Calculated properties

| formula | space group | system | functional | remark | result | experimental value |
|---|---|---|---|---|---|---|
| Pd₂RuPtSi₈ | Pmm2, no. 25 | - | PET-OMat-S (machine-learned potential) | - | lowest optical phonon frequency at Γ (imaginary shown as negative) 45.74 1/cm | - |
| ordered Mg₂Ge₀.₅Sn₀.₅O₄ | P2/m, no. 10 | - | DFT-r2SCAN | - | average volume per atom 10.4 Å³ per atom | - |
| CrN | I4/mmm, no. 139 | +1.2% biaxial strain in the (001) plane | DFT-r2SCAN | - | maximum atom-resolved spin moment 2.535 Bohr magnetons | unstrained CrN (orthorhombic, Pnma): ordered moment 2.4 μB (for Cr) |
| Al₂SbPO₈ | P222, no. 16 | - | DFT (LDA) | - | calculated E_gap 2.66 eV | - |
| HgMnTe₂ | Pmmm, no. 47 | - | DFT-PBEsol | - | near-Fermi-level density of states (DOS, window half-width ≈ 0.4 eV) 0.351 states/eV per atom; maximum atom-resolved spin moment 4.011 Bohr magnetons | - |
| MnHI | P63/mmc | - | SevenNet-0 (machine-learned potential) | - | average volume per atom 25.7 Å³ per atom | - |
| CdIn₂ | Fm3̄m, no. 225 | on the lattice of AuIn2 | BLYP+SOC | - | near-Fermi-level density of states (DOS, window half-width ≈ 0.2 eV) 0.401 states/eV per atom; avg. Fermi velocity vF 12.21 10⁵ m/s | - |
| PtNi2 | P-3m1 | - | PET-OMat-S (machine-learned potential) | - | average volume per atom 12.7 Å³ per atom | - |
| BiCl₃ | - | atomically thin sheet | PW91 | - | ionization energy 7.84 eV | - |
| Al₂BN₃ | P3m1, no. 156 | - | DFT-PBEsol | - | average volume per atom 9.0 Å³ per atom | - |
| ThCo₂H₂ | P6/mmm, no. 191 | - | DFT-r2SCAN | - | density 10.55 g/cm^3; mean nearest-neighbor separation 1.942 Å; a 4.188 Å; lattice parameter c 3.647 Å; average distance from the Co site to its 2 nearest neighbors 1.824 Å | - |
| chalcopyrite CdGeAs₂ | - | +1.5% biaxial strain in the (001) plane | DFT (LDA) | - | ΔE vs. the undeformed cell 2.826 meV/atom; average in-plane stress (tensile positive) 1.219 GPa | - |
| ilmenite ZnSnO₃ | - | - | MACE-MPA-0 (machine-learned potential) | - | elastic stiffness constant C44 22.65 GPa | - |
| SnS | Fm3̄m, no. 225 | on the lattice of GeS | DFT-PBEsol | - | elastic stiffness constant C11 344.2 GPa; elastic stiffness constant C12 34.33 GPa; elastic stiffness constant C44 -17.78 GPa | - |
| Co₂TlS₂ | I4/mmm, no. 139 | - | DFT-PBEsol | - | formation energy from the elements -0.40 eV/atom | - |
| CdInAlO₄ | - | atomically thin sheet | PBE+D3(BJ) | doubtful: the gap is so narrow that the bands may be inverted | effective mass of electrons 0.20 m0 | - |
| InBN₂ | R3m, no. 160 | - | MACE-MPA-0 (machine-learned potential) | - | elastic stiffness constant C11 27.76 GPa; elastic stiffness constant C12 329.5 GPa; elastic stiffness constant C13 90.82 GPa; elastic stiffness constant C33 415.2 GPa; elastic stiffness constant C44 63.60 GPa | - |
| cubic Ba2BiTaO6 | Fm-3m | - | DFT-PBEsol | - | calculated Eg^dir 2.528 eV | Ba2BiTaO6 (R-3): band gap 3.2 eV (film, 40 nm, optical absorption) |
| MgZn3O4 | P3m1 | -1% biaxial strain in the (0001) plane | DFT (LDA) | - | average volume per atom 11.4 Å³ per atom | - |
| Ni₃Au₃Sn₂ | Pmm2, no. 25 | - | MACE-MPA-0 (machine-learned potential) | - | bulk modulus B0 106 GPa | - |
| LiTaO₃ | Cmcm, no. 63 | - | DFT-PBEsol | - | static dielectric constant κ 8.4 | LiTaO3 (R3c): static permittivity 42 (single crystal, X-cut, 112° Y-propagating SAW substrate) |
| face-centered cubic Ag | - | - | DFT-PBE | - | Debye temperature ΘD from the average sound velocity 212.4 K | Debye temperature 225 K (fcc, bulk value) |
| CsNaCl2 | R-3m | +3% biaxial strain in the (0001) plane | DFT (LDA) | - | average volume per atom 29.4 Å³ per atom | - |
| rock-salt VC | - | at 3 GPa | revTPSS | - | average volume per atom 8.8 Å³ per atom | VC (Fm-3m) at ambient pressure: volume 9.14 Å³/atom (diffraction) |
| SrPbTi₂O₆ | P4/mmm, no. 123 | at 6 GPa | DFT-r2SCAN | - | average volume per atom 11.7 Å³ per atom | - |
| AlBN₂ | P6̄m2, no. 187 | - | DFT-r2SCAN | doubtful: it includes the strain energy of another functional's geometry | formation energy from the elements -0.51 eV/atom | - |
| Cd₄CuGaO₆ | P2/m, no. 10 | at 4.5 GPa | DFT-PBEsol | - | distance from Ga to its farthest first-shell neighbor 1.940 Å; ΔV/V0 -3.888 % | - |
| CrFeCoCd | F4̄3m, no. 216 | - | DFT-PBEsol | - | magnetization M 1.79 Bohr magnetons per atom | - |
| zinc-blende CuCl | - | +0.75% biaxial strain in the (110) plane | CHGNet 0.3.0+D3(BJ) (machine-learned potential) | - | lowest optical phonon frequency at Γ (imaginary shown as negative) 155.7 1/cm | - |
| GeSi7 | P-43m | -1% uniaxial strain along [111] | MACE-MPA-0 (machine-learned potential) | without LO-TO splitting | highest optical phonon frequency at Γ 416 1/cm | - |
| Co₃PtSiGe | Pm, no. 6 | - | DFT-r2SCAN | - | magnetization M 0.45 Bohr magnetons per atom | - |
| Ti₂Nb₃ZrN₆ | P3m1, no. 156 | - | DFT-PBEsol | - | average volume per atom 10.3 Å³ per atom | - |